According to r2SCAN meta-GGA, Sc₃ZrO (space group #8) has a largest atomic moment of 0.52 μB, a magnetisation of 0.00 T, a size of the spin polarisation at Fermi level of 0.00 % and a lead of parallel spins over the best other order of -21 meV per magnetic atom. According to r2SCAN meta-GGA, a neutral N monovacancy (V_N) in CuHf₆N₄ (space group #63) (at the N-rich extreme) has a formation energy of 3.66 eV. According to r2SCAN meta-GGA, Au₃Sb(011) (space group #59) has a surface energy of 0.46 J/m². According to the study of doping limits (r²SCAN, against HSE06's band edges), AgAsTeO₆ (space group #163) has a p-type doping limit above the valence-band top of 0.57 eV. According to r2SCAN meta-GGA, AgCrHfS₄ (space group #74) has a largest atomic moment of 2.79 μB, a magnetisation of 0.00 T and a lead of parallel spins over the best other order of -9 meV per magnetic atom. According to r2SCAN meta-GGA, La₃AlSn₃ (space group #12) has a density of 6.40 g/cm³, an energy above competing phases of 28 meV/atom, a cohesive energy of 4.39 eV/atom and a states at Fermi level of 0.70 per eV per atom. At the r2SCAN meta-GGA level, K₂₄Ag₇FeF₄₈ (space group #2) shows a density of 3.37 g/cm³, an energy above competing phases of -3 meV/atom and a cohesive energy of 3.52 eV/atom. At the r2SCAN meta-GGA level, a neutral N monovacancy (V_N) in Nb₄N₅ (space group #87) shows a change of the net moment by a vacancy of 0.00 μB. According to r²SCAN+U, Y₃VO₆ (space group #206) has a volume of 13.7 Å³ per atom. According to r2SCAN meta-GGA, the (111) surface of Y3Cu2 (space group Cmmm) has a work function of 3.34 eV. According to HSE06 hybrid DFT, Mg₄HgS₅ (space group #36) has a calculated band gap of 3.38 eV. At the HSE06 hybrid DFT level, Pb3SnTe4 (space group Pm-3m) shows a calculated band gap of 0.38 eV. According to r2SCAN meta-GGA, the (11-22) surface of Nb5Si3N (space group P63/mcm) has a surface energy of 2.17 J/m². According to r2SCAN meta-GGA, K₂P₃(133) (space group #70) has a surface energy of 0.27 J/m². At the r2SCAN meta-GGA level, Pd₃Pt₂Sb(010) (space group #65) shows a surface energy of 1.31 J/m². At the r2SCAN meta-GGA level, a B interstitial (Bᵢ) in Ti₆N (space group #162) shows a binding energy of one added B atom of 0.48 eV, a volume that one added B atom takes up of 9.1 Å³ and a change of the cell's net moment with one B atom added of 0.00 μB. At the r2SCAN meta-GGA level, MgPdAl (space group #194) shows a shear modulus of 42 GPa and a Young's modulus of 112 GPa. At the r2SCAN meta-GGA level, D03 Ta₃W shows a shear modulus of 75 GPa and a Young's modulus of 202 GPa. At the r²SCAN+D4 level, Ga2S3 (space group R-3m) shows a volume of 18.9 Å³ per atom. Measurements on Ga2S3 (Cc) find a volume of 21.34 Å³/atom (294 K, diffraction). According to r2SCAN meta-GGA, ZrRh₂Si₂(001) (space group #139) has a work function of 3.43 eV. According to HSE06 with spin-orbit coupling, zinc-blende CdSe (space group F-43m) has a band gap by HSE06 with spin-orbit coupling of 1.45 eV and an inversion energy by HSE06 (negative if inverted) of 1.45 eV. At the r2SCAN meta-GGA level, Rh₂Pt(013) (space group #62) shows a work function of 5.34 eV. According to HSE06 hybrid DFT, AgInSeS (space group I212121) has a calculated band gap of 1.22 eV. At the RPBE level, Nd₃Dy(0001) (space group #194) shows an adsorption energy of H by RPBE of -0.76 eV.